Simulation summary

In the lab, unstrained CuS (P63/mmc) shows a volume of 17.04 Å³/atom (diffraction). CuS (No. 131) (uniaxial strain ∥ [110]: -0.5%) was studied in DFT-PBE, where its volume equals 18.4 Å³ per atom.

Na₂MgCd (No. 194) (uniaxial strain ∥ [1-100]: +3%) was studied in MACE-MPA-0 (machine-learned potential), where its lowest optical phonon at the zone centre (negative if imaginary) equals 40.22 cm⁻¹.